{"compound": "ZnTaN2", "space_group": "P21/m", "method": "r2SCAN", "magnetic moment [μB/atom]": 0.00}
{"compound": "W4B6O15", "space_group": "R3, no. 146", "method": "r2SCAN+U", "magnetic moment [μB/atom]": 0.00}
{"compound": "Ba2AgC", "space_group": "Pbam, no. 55", "method": "r2SCAN", "remark": "the magnetic order is undecided", "magnetic moment [μB/atom]": 0.12}
{"compound": "NbNiGe", "space_group": "Pnma", "method": "r2SCAN", "magnetic moment [μB/atom]": 0.00}
{"compound": "CuNbO4", "space_group": "P2/c, no. 13", "method": "r2SCAN", "magnetic moment [μB/atom]": 0.00}
{"compound": "Hf2CO2", "space_group": "P-1", "method": "r2SCAN+rVV10", "magnetic moment [μB/atom]": 0.00}
{"compound": "Tb13Cr3Ge2Te12", "space_group": "P4mm, no. 99", "method": "r2SCAN", "remark": "4f moments left out; the magnetic order is undecided", "magnetic moment [μB/atom]": 0.13}
{"compound": "LaNiBi", "space_group": "P63/mmc, no. 194", "method": "r2SCAN", "magnetic moment [μB/atom]": 0.00}
{"compound": "YRu3P4", "space_group": "Cmcm", "method": "r2SCAN+rVV10", "magnetic moment [μB/atom]": 0.00}
{"compound": "Rh2RuTe6", "space_group": "P2/m, no. 10", "method": "r2SCAN+rVV10", "magnetic moment [μB/atom]": 0.00}
{"compound": "NbCrCo2", "space_group": "P3m1, no. 156", "method": "r2SCAN", "magnetic moment [μB/atom]": 0.56}
{"compound": "Mn9Ga5Al2", "space_group": "P4/mmm, no. 123", "method": "r2SCAN", "magnetic moment [μB/atom]": 0.00}
{"compound": "Bi4O7", "space_group": "Cmcm", "method": "r2SCAN", "magnetic moment [μB/atom]": 0.00}
{"compound": "ZrFe2Cu", "space_group": "P-4m2", "method": "r2SCAN", "remark": "the magnetic order is undecided", "magnetic moment [μB/atom]": 0.97}
{"compound": "Ti2MoAl", "space_group": "Fm-3m, no. 225", "method": "r2SCAN", "magnetic moment [μB/atom]": 0.00}
{"compound": "CrVTe4", "space_group": "Pmn21, no. 31", "method": "r2SCAN+rVV10", "magnetic moment [μB/atom]": 0.84}
{"compound": "KAg2F6", "space_group": "P4/m, no. 83", "method": "r2SCAN", "magnetic moment [μB/atom]": 0.00}
{"compound": "Zn2TiMoN4", "space_group": "Pc, no. 7", "method": "r2SCAN", "magnetic moment [μB/atom]": 0.00}
{"compound": "W2FePd", "space_group": "P4/nmm, no. 129", "method": "r2SCAN", "magnetic moment [μB/atom]": 0.00}
{"compound": "Ti2TaVN6", "space_group": "P4mm, no. 99", "method": "PBEsol", "magnetic moment [μB/atom]": 0.00}
{"compound": "C15 HfFe2", "space_group": "Fd-3m, no. 227", "measured": "saturation moment per atom 1.12 μB (4.2 K, saturation magnetization)", "method": "r2SCAN", "magnetic moment [μB/atom]": 1.23}
{"compound": "BiPt2O4", "space_group": "I41/a", "method": "r2SCAN", "magnetic moment [μB/atom]": 0.00}
{"compound": "V5Pd2Au4", "space_group": "I4/mmm, no. 139", "method": "r2SCAN", "magnetic moment [μB/atom]": 0.08}
{"compound": "CoGa2VTe6", "space_group": "P3m1, no. 156", "method": "r2SCAN+rVV10", "remark": "the magnetic order is undecided", "magnetic moment [μB/atom]": 0.15}
{"compound": "FrNdCdPo3", "space_group": "Cmcm, no. 63", "method": "r2SCAN+rVV10", "remark": "4f moments left out", "magnetic moment [μB/atom]": 0.00}
{"compound": "LiCo3C", "space_group": "Pm-3m, no. 221", "method": "PBEsol", "magnetic moment [μB/atom]": 0.39}
{"compound": "Mg3MnScN4", "space_group": "Cm, no. 8", "method": "r2SCAN", "magnetic moment [μB/atom]": 0.00}
{"compound": "InAlN2", "space_group": "I-42d, no. 122", "method": "r2SCAN", "magnetic moment [μB/atom]": 0.00}
{"compound": "ScSn2SbS6", "space_group": "P1", "method": "rev-vdW-DF2", "magnetic moment [μB/atom]": 0.00}
{"compound": "La2PtGe2", "space_group": "I41md, no. 109", "method": "PBEsol", "magnetic moment [μB/atom]": 0.00}
{"compound": "Ni2Mn3O8", "space_group": "C2/m, no. 12", "method": "r2SCAN", "magnetic moment [μB/atom]": 0.38}
{"compound": "TaCo3", "space_group": "R-3m", "method": "r2SCAN", "magnetic moment [μB/atom]": 0.47}